First-principles data

Q: What does LDA give for triclinic lanthanum aluminum gallium oxide (La$_4$AlGa$_3$O$_{12}$) (space group #2) (remark: doubtful: it includes the strain energy of another functional's geometry)?
A: The E$_f$ is -3.14 eV per atom.

Task: estimate the PBEsol+DMFT result for tetragonal lead vanadium oxide (Pb$_2$VO$_4$) (space group #139).
Answer: largest paramagnetic-state d-shell local moment at long times 0.703 μ_B, instantaneous d-shell moment (maximum over sites) 1.591 μ_B and mass enhancement factor 2.139

Q: What does r²SCAN+rVV10 give for monoclinic magnesium cadmium zinc telluride (Mg$_3$CdZn$_2$Te$_6$) (space group #8) (remark: doubtful: it includes the strain energy of another functional's geometry)?
A: The E$_f$ is -0.76 eV per atom.

Task: estimate the PET-OMAD-S+D3(BJ) (machine-learned potential) result for body-centered cubic sulphur hexafluoride (at 6 GPa).
Answer: volume per atom 11.4 Å³ per atom
Experiment gives SF6 (C2/m) at ambient pressure a volume of 12.64 Å³/atom (diffraction).